Simulation summary

Crystal  Space group  Theory  Cell volume per atom [A^3/atom]  experiment
Cu3Al2InO6  C2/m  DFT-r2SCAN  11  -
TiW  Cmmm, No. 65  EAM (force field)  17  -
ordered WS0.5Se1.5  C2/m, No. 12  r2SCAN+D3(BJ)  20  -
SnO2  P3121, No. 152  PBE+D3(BJ)  16  SnO2 (P42/mnm): volume = 11.92 Å³/atom (diffraction)
cubic AlAs  -  DFT-PBE  24  volume = 22.67 Å³/atom (diffraction)
tetragonal CaTiO3  -  DFT-PBE  11  volume = 11.76 Å³/atom (298 K, diffraction)
Si2C  Fd-3m, No. 227  PET-OMAD-S (machine-learned potential)  11  -
Mg  R-3m, No. 166  DFT (LDA)  22  Mg (P63/mmc): volume = 23.24 Å³/atom (diffraction)